LuInO3 in R-3c
functional: DFT (PBEsol)
Voigt–Reuss–Hill shear modulus: 51.89 GPa
VRH-averaged elastic modulus E: 138.2 GPa
second-order elastic constant C11: 255.8 GPa
second-order elastic constant C12: 160.2 GPa
second-order elastic constant C13: 86.76 GPa

W2Al3 in I4/mmm
functional: r2SCAN meta-GGA
remark: without LO-TO splitting
top zone-centre optical mode: 364 cm-1

indium in I4/mmm, under 1 GPa
functional: r2SCAN meta-GGA
atomic volume: 25.7 Å3/atom
experimental value: In (I4/mmm) at ambient pressure: volume 25.49 Å³/atom (diffraction)

L12 zirconium trialuminide in Pm-3m
functional: PET-OMAD-S (machine-learned potential)
incompressibility: 95 GPa

3R-silver indium oxide, (0001) biaxial strain, ε_∥ = +1%, ε_⊥ = 0
functional: DFT (PBE)
E(ε) − E(0): 1.755 meV/atom
average in-plane stress (σ_xx + σ_yy)/2 (tensile > 0): 2.100 GPa

WMoBSi in P3m1
functional: DFT (PBEsol)
atomic volume: 12.8 Å3/atom

aluminum antimonide, +3% biaxial strain parallel to (110)
functional: PBE+D3
E(ε) − E(0): 18.05 meV/atom
average in-plane stress (σ_xx + σ_yy)/2 (tensile > 0): 3.136 GPa

half-Heusler TiNiGe in F-43m
functional: DFT (PBEsol)
static dielectric constant ε_0: 27.8

silver, +0.75% biaxial strain parallel to (001)
functional: revPBE
remark: doubtful: the k-mesh, or the interpolation on it, may be too coarse
E(ε) − E(0): 0.244 meV/atom
average in-plane stress (σ_xx + σ_yy)/2 (tensile > 0): 0.262 GPa

c-boron nitride, +1% biaxial strain parallel to (111)
functional: DFT-LDA
calculated direct band gap: 8.611 eV
experimental value: BN (hexagonal (layered), P63/mmc): smallest direct gap 6.42 eV (film, 300 K, photocurrent excitation spectroscopy)

Mo in Im-3m, +1.6% biaxial strain in the (001) plane
functional: DFT (PBEsol)
basal-plane ρλ: 6.132 10⁻¹⁶ Ω m²
ρλ figure of merit for c-axis transport: 5.904 10⁻¹⁶ Ω m²
E(ε) − E(0): 13.60 meV/atom
average in-plane stress (σ_xx + σ_yy)/2 (tensile > 0): 8.344 GPa

antifluorite lithium sulfide in Fm-3m
functional: PET-MAD-S 1.6 (machine-learned potential)
atomic volume: 15.3 Å3/atom
experimental value: volume 15.62 Å³/atom (diffraction)

half-Heusler ScPdSb
functional: r2SCAN meta-GGA
calculated direct band gap: 1.256 eV

TaSi2C3 in P3m1
functional: PET-OMat-S (machine-learned potential)
E_f: -0.02 eV/atom

molybdenum phosphide in P-6m2
functional: r2SCAN meta-GGA
atomic volume: 14.4 Å3/atom
experimental value: volume 14.35 Å³/atom (diffraction)

HfZr3N4 in I4/mmm
functional: r2SCAN meta-GGA
incompressibility: 268 GPa